Simulation summary

Hf2ZrSn2Se10 (P-3m1), +2% biaxial strain in the (0001) plane, other dimensions held / rev-vdW-DF2 / calculated lowest direct band-gap energy E_dir 0.867 eV
CaLa2Zn6 (P6/mmm), +1.5% uniaxial strain along [0001] / PET-OMat-S (machine-learned potential) / volume 23.0 Å3/atom
monoclinic Co5 Mo1 Ru1 W1 (C2) / PET-OMat-S (machine-learned potential) / B_0 245 GPa
Co8NiIr (P3m1) / PET-OMat-S (machine-learned potential) / B_0 180 GPa
cubic Co1 Ga1 Ru1 Zr1 (F4̄3m) / DFT (PBEsol) / lattice parameter along the a axis 6.109 Å / density ρ 9.351 g/cm3 / average nearest-neighbor distance ⟨d_NN⟩ 2.645 Å
monoclinic Ag2 Cd1 Ge1 S1 Se3 (Cm) / HSE06 hybrid DFT / formation energy from the elements -0.41 eV per atom
rhombohedral nickel titanium oxide (R32), -1.5% (0001) biaxial strain / DFT (PBEsol) (remark: not the ground state; doubtful: the gap is so narrow that the bands may be inverted) / CBM effective mass 1.90 m_0
ScNi2 (Fd-3m), +2% uniaxial strain along [001] / DFT (PBEsol) / electronic DOS in a window of about ±0.2 eV centered on the Fermi energy 0.726 states/eV per atom / strain energy 2.290 meV atom⁻¹ / uniaxial tensile stress (negative in compression) 2.804 GPa
ilmenite-type zinc metagermanate, -2.25% (112̄0) biaxial strain / HSE06 hybrid DFT / strong-absorption edge at α = 10 × 10⁴ cm⁻¹ 5.840 eV / reflectivity at 589 nm 9.581 % / refractive index at 589 nm 1.897 / k at 589 nm 0.000 / refractive index at 193 nm 2.173 / k at 193 nm 0.225
ZrMo2Se8 (P-3m1) / OFR2 / hole effective mass (harmonic mean over directions) 0.525 m_0
rhombohedral Ga2 Nb3 Ru3 (R3m) / optB88-vdW / electronic DOS in a window of about ±0.2 eV centered on the Fermi energy 0.758 states/eV per atom
Cs2Li4WO6 (P-3m1) / PET-OMat-S (machine-learned potential) / volume 13.9 Å3/atom
orthorhombic B1 O2 Se1 Y1 (Cmc2₁), +2.4% strain applied along the [010] axis / r2SCAN meta-GGA / volume 19.7 Å3/atom
monoclinic C₂H₄N₄ (P2₁/c), pressurized to 1.5 GPa / r2SCAN+D3(BJ) (remark: doubtful) / CBM effective mass 2.32 m_0
tetragonal Mg1 O4 Sn3 (I4mm), [110]–[001] shear strain: +2.4% / rev-vdW-DF2 / CBM effective mass 0.49 m_0
monoclinic Cu2 Sc1 Te4 Y1 (P2/m) / DFT (PBEsol) / formation energy from the elements -0.83 eV per atom
HfTi3O8 (Cm), -1% biaxial strain in the (100) plane / PET-OMat-S+D3(BJ) (machine-learned potential) / strain energy 2.050 meV atom⁻¹ / average in-plane stress (tensile positive) -2.717 GPa
tetragonal Cd1 Cu2 Sn1 Te4 (I4̄2m), +3% strain applied along the [100] axis / DFT (PBEsol) / strain energy 2.825 meV atom⁻¹ / uniaxial tensile stress (negative in compression) 1.053 GPa
trigonal Al3 Co1 Ni1 (P3m1) / EAM (force field) / volume 15.6 Å3/atom
tetragonal Ge2 Ni1 Ru2 (I4mm) / r2SCAN meta-GGA / density ρ 10.31 g/cm3 / average nearest-neighbor distance ⟨d_NN⟩ 2.499 Å / lattice parameter along the a axis 2.980 Å / unit-cell edge length c 14.72 Å / mean distance between the Ge site and its first-shell neighbors 2.666 Å
Mn2Pd2Ni3 (C2/m) / vdW-DF / electronic DOS in a window of about ±0.2 eV centered on the Fermi energy 0.844 states/eV per atom / electron spin polarization in an energy window around E_F -40.14 % / maximum spin magnetic moment on a single atom 3.648 μB
Ir3Si2 (P-3m1), +1% biaxial strain in the (0001) plane / HSE06 hybrid DFT / electronic DOS in a window of about ±0.2 eV centered on the Fermi energy 0.168 states/eV per atom
tetragonal La1 N4 Rb2 Re1 (I4̄) / DFT (PBEsol) / volume 21.1 Å3/atom
rhombohedral In7 Te10 (R32), pressurized to 6 GPa / HSE06 hybrid DFT / calculated lowest direct band-gap energy E_dir 1.675 eV
rhombohedral Al4 Ni2 Pt1 W1 (R3m), +1.5% strain applied along the [112̄0] axis / HSE06 hybrid DFT / volume 13.3 Å3/atom
triclinic C3 Cu2 S3 (P1̄), pressurized to 3 GPa / r2SCAN meta-GGA / volume 13.9 Å3/atom
hexagonal B1 Fe6 Si2 (P6̄2m), +1.5% (0001) biaxial strain / PET-OMat-S (machine-learned potential) / strain energy 4.716 meV atom⁻¹ / average in-plane stress (tensile positive) 4.774 GPa
rhombohedral Pd1 Pt2 Sb2 (R3̄m), -1% strain applied along the [112̄0] axis / DFT (PBEsol) / electronic DOS in a window of about ±0.2 eV centered on the Fermi energy 0.365 states/eV per atom / strain energy 0.377 meV atom⁻¹ / uniaxial tensile stress (negative in compression) -0.632 GPa
rhombohedral C3 Si2 (R3m), pressurized to 4 GPa / rev-vdW-DF2 / electronic DOS in a window of about ±0.2 eV centered on the Fermi energy 0.141 states/eV per atom
fct CoPt, all spins aligned parallel / DFT (PBEsol) / electronic DOS in a window of about ±0.4 eV centered on the Fermi energy 1.193 states/eV per atom / electron spin polarization in an energy window around E_F -53.03 % / maximum spin magnetic moment on a single atom 1.810 μB; vs measured: CoPt (P4/mmm): ordered moment 1.7 μB (for Co, on a powder)
TaTiVZrS8 (P2/m) / r2SCAN+D3(BJ) / net spin moment 0.16 Bohr magnetons per atom
Ag7Cu2 (I4/mmm) / BEEF-vdW / calculated E_g 0.00 eV